AlGa2N3 in P31m by HSE06 -> calculated largest eigenvalue gap in the neighborhood of the Fermi level 3.927 eV, calculated energy gap between occupied and unoccupied states 3.927 eV [experimental value: AlGa2N3 (alloy, P63mc): band gap 4.09 eV (film, photoluminescence peak)]
NaPSe3 (100) surface in P-1, 17.6 Å film by PBEsol+D3(BJ) -> ionization energy 5.53 eV
MoV3 in Fm-3m, point defect Vac_{V}^× (next to 4 Mo and 4 V), 32-atom cell, V-rich by r²SCAN -> formation enthalpy 2.87 eV
Mg2CdZn3Te6 in P1, Cu substituting for Mg (site 2 of 2), 1 in 4 by HSE06 (remark: doubtful: it includes the strain energy of another functional's geometry) -> energy of substitution 2.43 eV
Al2PSb (110) surface in I-42d, 10.3 Å film by BEEF-vdW -> ionization energy 5.49 eV
Ca5Ir3O12 in P-62m, Bi substituting for Ir, 1 in 6 by LDA -> electronic density of states near the Fermi level (within about 0.4 eV) 0.504 states/eV per atom
ScSbSe2Te in P1, point defect Se_{i}^×, 40-atom cell, from the pure elements by r2SCAN+D3(BJ) -> formation enthalpy 1.08 eV
Zr3MgN in Pm-3m by LDA -> electronic density of states near the Fermi level (within about 0.4 eV) 0.577 states/eV per atom
Ag2SrS2 in I4/mmm by BEEF-vdW -> volume 22.4 Å³ per atom
Cd5S2Se3 in I-4m2 by PBEsol0 -> calculated largest eigenvalue gap in the neighborhood of the Fermi level 2.134 eV, calculated energy gap between occupied and unoccupied states 2.134 eV
Pb2K2AsSb (11-20) surface in P3m1, 6.6 Å film by LDA -> electron affinity (EA) 3.17 eV
Cu2NiMn (100) surface in I4/mmm, 3.5 Å film by HSE12s (remark: doubtful: it includes the strain energy of another functional's geometry) -> surface energy σ 1.27 J m-2
IrCo2Mn3Si6 in C2/m by HSE06 -> longitudinal wave speed c_L in a polycrystal 6.739 km s⁻¹, polycrystalline shear wave velocity 3.230 km s⁻¹, Θ_D (elastic) 490.0 K
Ba2H2Br3Cl in Pm by WC -> calculated E_g 4.65 eV
NiRhScY in F-43m, point defect Rh_{Y}^×, 32-atom cell, from the pure elements by BEEF-vdW (remark: doubtful: it includes the strain energy of another functional's geometry) -> formation enthalpy 0.93 eV
Y4ScAs5 in I4/m, (100) surface, 9.0 Å film by r²SCAN -> calculated E_g 0.22 eV